At the PBE level, MgMnGe2N4 in Cm, No. 8 (remark: not the ground state) shows a density of states at the Fermi level of 0.117 states/eV per atom, a spin polarisation near the Fermi level of 80.77 % and a largest spin moment on one atom of 4.169 μB.
According to r2SCAN, Y3Sc4InN8 in Pm, No. 6 (remark: doubtful: it includes the strain energy of another functional's geometry) has an energy of formation of -1.81 eV per atom.
At the RPBE level, CaPd5 in P6/mmm, No. 191 shows a calculated band gap of 0.00 eV.
At the r2SCAN level, Ge3SiO8 in C2/m, No. 12 (-1.6% strain applied along the [001] axis) shows a longest distance from Ge to its first shell of neighbours of 1.905 Å and a mean transverse strain of 0.501 %.
According to PBE+D3(BJ), CdSnO2 in P4mm, No. 99 (remark: doubtful) has a lattice constant c of 4.280 Å.
Measurements on unstrained Nd2O3 (P321) find a volume of 15.35 Å³/atom (diffraction). At the PBEsol level, Nd2O3 in P-3m1 (+1.5% biaxial strain in the (0001) plane) shows a volume of 14.8 Å³ per atom.
Experiment gives unstrained Ba3Zr2S7 (P42/mnm) a band gap of 1.28 eV (single crystal, 295 K, photoluminescence peak). At the HSEsol level, Ruddlesden-Popper Ba3Zr2S7 in I4/mmm, No. 139 (-1.6% (001) biaxial strain) shows a calculated smallest direct gap of 1.471 eV.
At the PBE+D3(BJ) level, ScB5P6 in Amm2, No. 38 shows an energy of formation of 0.19 eV per atom.
Experiment gives Cu2SnS3 (phase not stated) a formation enthalpy of -263.79 kJ/mol, or -0.45567 eV/atom (298 K, from measured reaction enthalpy plus reference data). According to PBE, Cu2SnS3 (dicopper tin trisulfide) in Cm, No. 8 (chemically ordered, Cm) has an energy of formation of -0.29 eV per atom.
Measurements on unstrained MnSbSe2I (C2/m) find a volume of 27.15 Å³/atom (153 K, diffraction). At the PBE level, MnSbSe2I in C2/m, No. 12 (+4.5% (001) biaxial strain) shows a volume of 29.6 Å³ per atom.
At the EAM (force field) level, Mo3Co in Cmmm, No. 65 (remark: doubtful: it relaxed to a cell whose proportions differ from the given one's by over 8%) shows a bulk modulus of 203 GPa.
According to r2SCAN+rVV10, RuBr3 (ruthenium(III) bromide) in P63/mcm, No. 193 (under biaxial strain of +2.4% in the (0001) plane, other dimensions fixed) has a density of states within about 0.2 eV of the Fermi level of 0.721 states/eV per atom.
At the PET-MAD-S 1.6+D3(BJ) (machine-learned potential) level, AsSbSeTe2 in R3m, No. 160 shows an elastic constant C44 of 18.01 GPa, a Poisson's ratio (Hill average) of 0.262, a longitudinal speed of sound in a polycrystal of 3.019 km/s, a transverse speed of sound in a polycrystal of 1.715 km/s and an elastic Debye temperature of 185.4 K.
According to PBEsol, Ti3SiS8 in C2/m, No. 12 has a density of states within about 0.4 eV of the Fermi level of 0.214 states/eV per atom.
At the Stillinger-Weber (force field) level, Hg4ZnS5 in I-4m2, No. 119 shows a bulk modulus of 72 GPa.
At the SevenNet-l3i5 (machine-learned potential) level, MnFePd3Ni3 in P-4m2 shows an energy of formation of -0.05 eV per atom.
As measured, unstrained MnNi (Pm-3m) has a volume of 13.23 Å³/atom (diffraction). According to MEAM (force field), B2 MnNi in Pm-3m (-1.2% biaxial strain in the (110) plane) (remark: not the ground state) has a volume of 11.5 Å³ per atom.
At the PET-MAD-S 1.6 (machine-learned potential) level, W4BTe in I-4m2 shows a volume of 16.9 Å³ per atom.
Experimentally, Cs2SnCl6 (Fm-3m) has an optical gap of 4.89 eV (powder, diffuse reflectance). According to HSE06@PBE, vacancy-ordered double perovskite cesium hexachlorostannate has a calculated smallest direct gap of 4.029 eV.
In the lab, PbFCl (P4/nmm) shows a volume of 20.40 Å³/atom (diffraction). According to r2SCAN, matlockite (PbFCl) has a volume of 20.4 Å³ per atom.
At the PBE level, a 2D form of GaS (gallium(II) sulfide) shows a mean electron mass of 0.22 electron masses.
At the PET-MAD-S 1.6 (machine-learned potential) level, Ga2Al4NAs5 in P3m1, No. 156 shows a volume of 20.8 Å³ per atom.
According to PBE, WSi in P-6m2, No. 187 has a volume of 15.0 Å³ per atom.
According to r2SCAN+rVV10, Al2Ru in Fm-3m, No. 225 has a volume of 16.4 Å³ per atom.
At the GLLB-SC level, a sheet of Re2Se3S shows a hole mass (harmonic mean over directions) of 1.427 m_e.
At the rev-vdW-DF2 level, Al2B4N5As in Amm2, No. 38 shows a density of 3.001 g/cm³, a mean distance to the nearest neighbour of 1.568 Å, a lattice constant a of 6.334 Å, a lattice constant b of 2.654 Å, a lattice constant c of 15.94 Å and a mean distance from the As site to its first shell of neighbours of 1.882 Å.
According to PBE, Y2HfTiO7 in Cm, No. 8 has a mean electron mass of 2.39 electron masses.
According to PBEsol, TaWRu6 in P4/mmm, No. 123 has a density of states within about 0.2 eV of the Fermi level of 1.014 states/eV per atom.
As measured, unstrained CoFe (Pm-3m) has an ordered moment of 2.9 μB (for Fe). According to PBEsol, B2 CoFe in Pm-3m (-2.4% biaxial strain in the (001) plane) has a density of states within about 0.2 eV of the Fermi level of 0.790 states/eV per atom, a mean Fermi velocity of 3.564 10⁵ m/s, a spin polarisation near the Fermi level of -62.26 %, a largest spin moment on one atom of 2.658 μB and a mean in-plane stress, positive in tension of -5.638 GPa.
At the PET-OMAD-S (machine-learned potential) level, TiNbRu2 in Pmma, No. 51 (-1% (001) biaxial strain) shows a volume of 14.7 Å³ per atom.
According to PBE, Ta2O5 (tantalum pentoxide) in I4/mmm, No. 139 (under an applied pressure of 6 GPa) has a change in volume of -4.006 %.
Experiment gives NiTi (phase not stated) a formation enthalpy of -15.9 kcal/mol (298 K). At the RPBE level, NiTi in P21/m, No. 11 shows an energy of formation of -0.38 eV per atom.